Zr2Se3S3 (#11) by r²SCAN => calculated band gap Eg 0.57 eV
Co5Pt6Si(0001) surface (#164) by r²SCAN => work function φ 4.98 eV
Ba3Ge4Te (#161) by r2SCAN+rVV10 => net magnetization 0.00 μB/atom
Cu2BeSiTe4 (#7) by r2SCAN+rVV10 => calculated smallest direct gap 1.10 eV
Ta17C9N10(80-1) surface (#12) by r²SCAN => work function φ 3.41 eV
Sr3AlSb2P (Cmce), (001) surface by r2SCAN+rVV10 => ionization potential 3.92 eV
CdSe3I2 (#2) by r²SCAN => D_calc 4.58 g cm⁻³, E_coh 2.17 eV/atom
GeSi9 (I-4) by the study of doping limits (r2SCAN, against HSE06's band edges) => EF − EV at the p-type doping limit -1.41 eV, n-type Fermi-level pinning position below the conduction band edge -1.21 eV
Pt9Al (#189) by GGA-PBEsol => calculated band gap Eg 0.00 eV
Zr8O3N2(100) surface (#12) by r²SCAN => work function φ 4.04 eV
Cs4TeO5 (#79) by r²SCAN => net magnetization 0.00 μB/atom
LuAgTe2 (P-421m), neutral Te vacancy by r2SCAN+rVV10 => change in net magnetic moment per vacancy 0.00 μ_B
CdAl2SnAs4 (#82), hydrogen in an interstitial position by r2SCAN+rVV10 => ΔV on adding one H atom 16.0 Å^3, change in total cell magnetisation on addition of one hydrogen atom 0.00 μ_B
CsLi3Pt8Al16 (#166) by r²SCAN => D_calc 7.38 g cm⁻³, energy above the convex hull of competing phases 27 meV/atom, E_coh 4.75 eV/atom, electronic density of states at the Fermi level N(EF) 0.33 per eV per atom
Sc4SbS3 (P63/mmc) by r²SCAN => mean atomic volume 19.4 A^3/atom
gadolinium sesquisulfide (#62) by HSE => heat of formation -2.28 eV/atom
K2Ba3Hf2O5ClF5 (#129) by DD-RSH-CAM with spin-orbit coupling => calculated band gap Eg 7.30 eV
ScZrRh2SbTe(110) surface (#115) by r2SCAN+rVV10 => surface energy γ 1.71 J/m^2
GeSiS4 (#82) by r²SCAN => bulk modulus B 27 GPa
SnV2Br6 (P-31c) by r2SCAN+rVV10 => shear modulus of elasticity 6 GPa, Young's modulus (Y) 18 GPa
K7Ti4ON7 (#26) by r2SCANh => net magnetization 0.00 μB/atom
Zn2Mn6Sb16O33 (#1) by r2SCAN+U => D_calc 5.36 g cm⁻³, energy above the convex hull of competing phases 31 meV/atom
LaOSe (#64), hydrogen in an interstitial position by the study of a defect (r2SCAN, against HSE06's band edges) => ΔHf of the defect at EF = E_VBM + Eg/2 in its most favorable growth limit 1.74 eV
Ba2LuH3O2 (#66) by r²SCAN => clamped-ion permittivity ε∞ computed with the r2SCAN functional 4.11
gadolinia (#166) by HSE => calculated smallest direct gap 4.74 eV; vs experiment: Gd2O3 (C2/m): optical gap = 5.1 eV (roughly, at an unstated temperature, by electron energy-loss spectroscopy, on a thinned polycrystal)
Fe2OsRh (Fm-3m) by r²SCAN => net magnetization 0.00 μB/atom
Ti11RuO24(131) surface (#21), on: cation by r2SCAN+U => H2O adsorption energy at a metal or metalloid cation site -1.41 eV, NH3 adsorption energy at a metal or metalloid cation site -1.96 eV, adsorption energy difference (H2O minus NH3) at a metal or metalloid cation site 0.55 eV
SrBi2O4 (Pbam), no spin by r2SCAN+rVV10 => mean atomic volume 20.1 A^3/atom
CdAs2O6 (P63/mcm) by r2SCAN+rVV10 => D_calc 5.98 g cm⁻³, energy above the convex hull of competing phases 13 meV/atom, E_coh 4.19 eV/atom
Rb2CuNbTe4 (#70) by r2SCAN+rVV10 => shear modulus of elasticity 6 GPa, Young's modulus (Y) 17 GPa
delafossite AgScO2 by HSE => calculated smallest direct gap 4.16 eV, bandgap calculated with spin–orbit coupling (SOC) 3.53 eV, D_calc 5.54 g cm⁻³, energy above the convex hull of competing phases -28 meV/atom; vs experiment: optical gap = 3.8 eV (powder, diffuse reflectance)
Mg3(AsO4)2 (Cmce) by HSE => calculated band gap Eg 5.13 eV